Calculated properties

As measured, ZnS (P63mc) has a = 3.824, c = 31.2 Å (10-layer polytype, diffraction). As measured, ZnS (phase not stated) has a density of 4.09 g/cm³ (298 K, CVD). GGA-PBE gives 10H-ZnS (space group P63mc) an a-axis lattice constant of 3.850 Å, a cell length c of 31.46 Å, a crystallographic density D_x of 4.006 g cm⁻³, a mean distance to the closest neighbouring atom of 2.358 Å, a minimum first-shell distance around Zn of 2.357 Å and a d_max from Zn to its first coordination shell of 2.362 Å.

GGA-PBE gives LaRe2SiC (space group Cmcm) an a-axis lattice constant of 4.085 Å, a b of 11.00 Å, a cell length c of 7.382 Å, a crystallographic density D_x of 11.04 g cm⁻³ and a mean distance to the closest neighbouring atom of 2.248 Å.

GGA-PBEsol gives Sn4S5Se3 (space group Cm) (-2% biaxial strain in the (001) plane) an a-axis lattice constant of 12.51 Å, a b of 7.400 Å, a cell length c of 7.371 Å, a crystallographic density D_x of 5.111 g cm⁻³, a mean distance to the closest neighbouring atom of 2.597 Å and a minimum first-shell distance around Sn of 2.562 Å.

GGA-PBEsol predicts that Ti3MoSi8 (space group C222) (+0.5% (001) biaxial strain) has an a-axis lattice constant of 4.745 Å, a b of 8.199 Å, a cell length c of 8.474 Å, a crystallographic density D_x of 4.677 g cm⁻³, a mean distance to the closest neighbouring atom of 2.508 Å and a minimum first-shell distance around Si of 2.494 Å.